BiSbS3, sheet, under an in-plane biaxial strain of +1.6% by HSE06@PBE -> theoretical band gap 1.3 eV
orthorhombic MgHfTiO5 (No. 38), -1% biaxial strain parallel to (100) by DFT-PBE -> theoretical band gap 3.1 eV
tetragonal Rb2Mg2SbBi (No. 99), with the lattice vectors of K2Mg2SbBi by GW (G0W0 from PBE) -> theoretical band gap 1.3 eV
cubic LaCaAlTiO6 (No. 216) by DFT-HSE06 -> theoretical band gap 4.5 eV
Re4S2SeTe5 (Pm) by DFT (LDA) -> theoretical band gap 0.0 eV
monoclinic Mg3CdZn4O8 (No. 6), ε = +2% along [001], all other strain components zero by r2SCANh -> theoretical band gap 2.2 eV
orthorhombic Ga2AlInSb4 (No. 25), ε = +4.5% along [010], all other strain components zero by PBEsol+D3 -> theoretical band gap 0.0 eV
monoclinic Mg3Zn3Al4N8 (No. 5), -3% [010] uniaxial strain by HSE06@PBE -> theoretical band gap 3.3 eV
wurtzite SiGe (No. 186) by DFT-HSE06 -> theoretical band gap 1.0 eV; vs measured: Si0.5Ge0.5 (alloy, amorphous): optical gap 1.43 eV (film, hydrogenated a-Si,Ge:H, about 50 at.% Ge, magnetron sputtered, Tauc plot)
InGaAs2 (P3m1), +3% biaxial strain in the (11-20) plane by DFT-PBE -> theoretical band gap 0.0 eV; vs measured: unstrained Ga0.5In0.5As (alloy, F-43m): band gap 0.75 eV
rhombohedral ZrHf2Nb2N5 (No. 160), with the lattice vectors of ZrTi2Nb2N5 by DFT-PBE -> theoretical band gap 0.0 eV
tetragonal GeSi5N8 (No. 82) by HSE06@PBE -> theoretical band gap 5.1 eV
monoclinic MgGeO3 (No. 12), with the lattice vectors of MgSiO3 by revPBE+D3(BJ) -> theoretical band gap 3.2 eV; vs measured: unstrained MgGeO3 (Pbca): optical gap 5.68 eV (polycrystal, 295 K, diffuse reflectance)
rhombohedral SnSi3Ge4 (No. 160), -0.75% biaxial strain parallel to (0001) by GFN1-xTB (tight binding) -> theoretical band gap 0.0 eV
epsilon-Ag3Sn, +1.5% biaxial strain parallel to (001) by PBEsol+D3(BJ) -> theoretical band gap 0.0 eV; vs measured: unstrained Ag3Sn (Pmmn): band gap 0 eV (a metal, no gap)
trigonal GaAl2N3 (No. 156) by PBE0@PBE -> theoretical band gap 4.8 eV; vs measured: GaAl2N3 (alloy, P63mc): band gap 4.87 eV (film, optical transmittance and reflectance)
ZrPtSe4 (P2/m), +3% uniaxial strain along [100], other dimensions held by PBE0 -> theoretical band gap 1.0 eV
orthorhombic MgCdZn2O4 (No. 38), +0.75% [010] uniaxial strain by HSE06@PBE -> theoretical band gap 2.2 eV
tetragonal Ga4NP3 (No. 115), [100]–[001] shear strain: +6.75% by GW (G0W0 from PBE) -> theoretical band gap 0.9 eV
trigonal Ga2B4N3P3 (No. 156) by DFT (LDA) -> theoretical band gap 0.0 eV
orthorhombic Hf3Zr2N5 (No. 71), -1% biaxial strain parallel to (100) by DFT-r2SCAN -> theoretical band gap 0.0 eV
hexagonal ZnSiN2 (No. 187), pressure: 4 GPa by DFT-PBE -> theoretical band gap 0.0 eV
Pb2SSe, sheet, +1% biaxial strain in its plane by DFT-PBEsol -> theoretical band gap 1.3 eV
GeBi2Te4, sheet by HSE03 -> theoretical band gap 0.6 eV